Simulation summary

- Al3BiSb2V3 (space group C2, No. 5): PET-OMat-S (machine-learned potential) incompressibility 115 GPa
- LuSiGeNbO8 (space group I-4m2): DFT (r2SCAN) incompressibility 215 GPa
- COSSi2 (space group Cc, No. 9): MACE-MPA-0 (machine-learned potential) incompressibility 49 GPa
- OsFe2NiB4 (space group Pm): PET-OMat-S (machine-learned potential) incompressibility 255 GPa
- Mg4SSe2Te (space group I-42m, No. 121): PET-MAD-S 1.6 (machine-learned potential) incompressibility 47 GPa
- bcc Ta: PET-OMAD-S (machine-learned potential) incompressibility 177 GPa [experiment: bulk modulus 200 GPa]
- BeFeNiSi (space group F-43m, No. 216): PET-OMat-S (machine-learned potential) incompressibility 223 GPa
- N4Si2Sn (space group Pm, No. 6): PET-MAD-S 1.6 (machine-learned potential) incompressibility 154 GPa
- CaCs2F6Hg (space group Fm-3m, No. 225): SevenNet-l3i5 (machine-learned potential) incompressibility 45 GPa
- fcc Ca (space group Fm-3m, No. 225): r²SCAN+D3(BJ) incompressibility 19 GPa [experiment: bulk modulus 18.26 GPa]
- CaHfO2F2 (space group R3m): SevenNet-l3i5 (machine-learned potential) incompressibility 124 GPa
- BiLi2NbO6 (space group R-3, No. 148): SevenNet-l3i5 (machine-learned potential) incompressibility 121 GPa
- AlGa3N6Sc2 (space group P31m, No. 157): MACE-MPA-0 (machine-learned potential) incompressibility 144 GPa
- CGa4O4 (space group Cmc21, No. 36): MACE-MPA-0 (machine-learned potential) incompressibility 77 GPa
- AsGaNi2 (space group Pmn21, No. 31): PET-OMat-S (machine-learned potential) incompressibility 129 GPa
- Ti7C2N5 (space group C2/m): PET-OMat-S (machine-learned potential) incompressibility 258 GPa